{"formula": "Pt₂Cu₃", "sg": "R3̄m, No. 166", "case": "(101̄1) facet, 9.2 Å film", "xc": "DFT-PBEsol", "electron work function [eV]": 5.1}
{"formula": "stishovite (SiO₂)", "sg": "P4₂/mnm, No. 136", "xc": "PBE0@PBE", "calculated minimum vertical band gap [eV]": 7.900, "experimental value": "optical gap = 8.75 eV (single crystal, 290 K, optical absorption threshold)"}
{"formula": "Fe₇Co₅NiPt", "sg": "Amm2, No. 38", "xc": "optB88-vdW", "remark": "doubtful: it includes the strain energy of another functional's geometry", "energy of mixing ΔE_mix (reference states: Fe₇Co₅Ni₂ and Fe₇Co₅Pt₂, both in space group Cmmm) [meV/atom]": 4.413}
{"formula": "GaS", "sg": "R3̄m, No. 166", "case": "sheet, 2 layers", "xc": "r2SCAN+D3(BJ)", "VBM depth below vacuum [eV]": 6.2, "experimental value": "GaS (P63/mmc): ionisation energy = 6.5 eV"}
{"formula": "Al₃AsSb₂", "sg": "Imm2, No. 44", "xc": "rSCAN", "calculated minimum vertical band gap [eV]": 1.416}
{"formula": "Sc₂CN", "sg": "P4/mmm, No. 123", "xc": "r2SCAN+D3(BJ)", "calculated electronic band gap [eV]": 0.0}
{"formula": "PtPdGeSi", "sg": "Pmn21", "case": "(100) surface, 7.1 Å film", "xc": "DFT (LDA)", "remark": "doubtful: it includes the strain energy of another functional's geometry", "surface energy [J/m2]": 1.6}
{"formula": "NbCo3", "sg": "P63/mmc", "case": "W substituting for Nb, 1 in 6", "xc": "DFT-PBE", "remark": "doubtful: the average over energy may be far from the value at the Fermi level itself, and can even change the other way", "density of states within about 0.4 eV of the Fermi energy [states/eV per atom]": 1.093}
{"formula": "Pt₃S₃TeSe₂", "case": "sheet", "xc": "DFT-PBEsol", "remark": "doubtful", "electron affinity [eV]": 3.9}
{"formula": "Al2AsSb", "sg": "P3m1", "case": "neutral Al vacancy (next to 1 As and 3 Sb), 36-atom cell", "xc": "DFT-PBE", "remark": "doubtful", "net magnetic moment of the simulation cell (spin only) [μB]": 0.235, "largest atomic spin magnetic moment [μB]": 0.033}
{"formula": "greenockite (CdS)", "case": "arsenic atom occupying a sulfur lattice site, under -0.8% of biaxial strain in the (0001) plane, 25% As", "xc": "DFT (LDA)", "remark": "doubtful", "net magnetic moment of the simulation cell (spin only) [μB]": 0.008, "largest atomic spin magnetic moment [μB]": 0.002}
{"formula": "InSbTe3", "sg": "R3m", "case": "sheet, 2 layers", "xc": "optB88-vdW", "remark": "doubtful", "density of states within about 0.2 eV of the Fermi energy [states/eV per atom]": 0.129}